Simulation summary

| crystal | symmetry | system | experiment | functional | result |
|---|---|---|---|---|---|
| zinc-blende HgSe | F-43m | - | Poisson's ratio 0.361 (isotropic average of measured elastic constants), Debye temperature 151 K (zincblende, from elastic constants, low-temperature limit) | PBEsol | ν (Hill average) 0.373; speed of sound (longitudinal, polycrystalline) 2.969 km/s; isotropic aggregate VS 1.337 km/s; θD from elastic constants 146.1 K |
| rock-salt ScAs | Fm-3m | - | - | PBE | ν (Hill average) 0.239; speed of sound (longitudinal, polycrystalline) 5.733 km/s; isotropic aggregate VS 3.358 km/s; θD from elastic constants 404.3 K; orientationally averaged unscreened plasma frequency 3.092 eV; bulk resistivity × MFP, directional mean 38.06 10⁻¹⁶ Ω m² |
| B1 BaS | - | - | - | PBEsol | ν (Hill average) 0.260; speed of sound (longitudinal, polycrystalline) 4.301 km/s; isotropic aggregate VS 2.449 km/s; θD from elastic constants 255.5 K |
| Li2O | Fm-3m | at 10 GPa | - | PBEsol | ν (Hill average) 0.209; speed of sound (longitudinal, polycrystalline) 10.26 km/s; isotropic aggregate VS 6.221 km/s; θD from elastic constants 1056 K |
| B1 CsF | - | - | Poisson's ratio 0.323 (NaCl structure, polycrystal, 298 K, Voigt-Reuss-Hill average of single-crystal constants, from single-crystal elastic constants), Debye temperature 245 K (from measurements near half the Debye temperature) | PBE | ν (Hill average) 0.303; speed of sound (longitudinal, polycrystalline) 2.760 km/s; isotropic aggregate VS 1.468 km/s; θD from elastic constants 159.9 K |
| wurtzite BP | P63mc | +1.6% biaxial strain in the (11-20) plane | unstrained BP (F-43m): Poisson's ratio 0.19, Debye temperature 985 K | PBEsol | ν (Hill average) 0.115; speed of sound (longitudinal, polycrystalline) 11.13 km/s; isotropic aggregate VS 7.344 km/s; θD from elastic constants 1049 K |
| ZnTe | F-43m | at 3 GPa | ZnTe (F-43m) at ambient pressure: Poisson's ratio 0.3, longitudinal speed of sound 3.8 km/s (298 K), Debye temperature 223 K | PBEsol | ν (Hill average) 0.335; speed of sound (longitudinal, polycrystalline) 4.022 km/s; isotropic aggregate VS 2.006 km/s; θD from elastic constants 224.6 K |
| rock-salt YBi | Fm-3m | - | - | PET-OMAD-S (machine-learned potential) | ν (Hill average) 0.262; speed of sound (longitudinal, polycrystalline) 3.542 km/s; isotropic aggregate VS 2.012 km/s; θD from elastic constants 213.6 K |
| rock-salt RbBr | Fm-3m | - | Poisson's ratio 0.298 (isotropic average of measured elastic constants), longitudinal speed of sound 2.591 km/s (isotropic speed), transverse speed of sound 1.387 km/s (rock salt, single crystal, 295 K, Hill average of single-crystal constants, ultrasonic pulse), Debye temperature 131 K (calorimetric, limit T to 0 K) | PBE | ν (Hill average) 0.274; speed of sound (longitudinal, polycrystalline) 2.532 km/s; isotropic aggregate VS 1.412 km/s; θD from elastic constants 133.4 K |
| α-CsCl | - | 1.5 GPa | CsCl (CsCl type, Pm-3m) at ambient pressure: longitudinal speed of sound 2.82 km/s (286 K, Hill average from single-crystal constants, ultrasonic pulse), transverse speed of sound 1.586 km/s (298 K, Hill average from single-crystal constants, ultrasonic pulse); CsCl (Pm-3m) at ambient pressure: Poisson's ratio 0.27, Debye temperature 175 K | PBEsol | ν (Hill average) 0.266; speed of sound (longitudinal, polycrystalline) 3.212 km/s; isotropic aggregate VS 1.815 km/s; θD from elastic constants 190.2 K |
| zinc-blende AlP | F-43m | - | microindentation hardness 5.5 GPa, Debye temperature 687 K (300 K) | PBEsol | ν (Hill average) 0.275; Vickers hardness HV from an empirical formula 6.948 GPa; speed of sound (longitudinal, polycrystalline) 7.931 km/s; isotropic aggregate VS 4.422 km/s; θD from elastic constants 536.0 K |
| zinc-blende ZnS | - | - | Poisson's ratio 0.29 (sphalerite, CVD material), longitudinal speed of sound 5.4 km/s (from the elastic moduli and density), transverse speed of sound 2.78 km/s (from the shear modulus and density), Debye temperature 315 K (cubic, 300 K) | PBEsol | ν (Hill average) 0.307; speed of sound (longitudinal, polycrystalline) 5.465 km/s; isotropic aggregate VS 2.883 km/s; θD from elastic constants 358.1 K |
| CaAuAs | F-43m | - | - | PBEsol | ν (Hill average) 0.373; speed of sound (longitudinal, polycrystalline) 3.550 km/s; isotropic aggregate VS 1.596 km/s; θD from elastic constants 189.2 K |
| rock-salt PbSe | Fm-3m | - | Poisson's ratio 0.27 (polycrystal, PECS sintered), longitudinal speed of sound 3220 m/s, or 3.22 km/s (NaCl type), transverse speed of sound 1760 m/s (NaCl type), Debye temperature 141 K (rock-salt) | PET-OMAD-S (machine-learned potential) | ν (Hill average) 0.303; speed of sound (longitudinal, polycrystalline) 3.027 km/s; isotropic aggregate VS 1.609 km/s; θD from elastic constants 175.3 K |
| rock-salt LiCl | Fm-3m | at 5 GPa | LiCl (Fm-3m) at ambient pressure: Debye temperature 422 K (calorimetric, low-temperature limit); LiCl (rock salt, Fm-3m) at ambient pressure: Poisson's ratio 0.217 (300 K, Hill average of single-crystal constants, ultrasonic pulse), longitudinal speed of sound 5.256 km/s (295 K, Hill average of measured single-crystal constants, ultrasonic pulse), transverse speed of sound 3.108 km/s (300 K, Hill average of measured single-crystal constants, ultrasonic pulse) | PBEsol | ν (Hill average) 0.246; speed of sound (longitudinal, polycrystalline) 6.477 km/s; isotropic aggregate VS 3.758 km/s; θD from elastic constants 509.2 K |
| KCl | - | - | Poisson's ratio 0.277 (isotropic average of measured elastic constants), longitudinal speed of sound 3.946 km/s (rock salt, 298 K, Hill average from single-crystal elastic constants, ultrasonic pulse), transverse speed of sound 2.178 km/s (NaCl structure, polycrystal, derived from elastic constants and density, VRH average), Debye temperature 230 K (sylvite) | PBE | ν (Hill average) 0.258; speed of sound (longitudinal, polycrystalline) 3.888 km/s; isotropic aggregate VS 2.221 km/s; θD from elastic constants 229.6 K |